Calculated properties

Task: estimate the HSE06@PBE result for NaAgLi2H8N4 in C2 (+2.4% uniaxial strain along [001]).
Answer: theoretical minimum vertical band gap 4.115 eV

In the lab, PbSnO3 (Fd-3m) shows a band gap of 2.8 eV (powder, UV-vis diffuse reflectance).
Q: What does HSE06 give for tetragonal PbSnO$_3$ (lead tin oxide) in No. 99?
A: The theoretical minimum vertical band gap is 3.392 eV.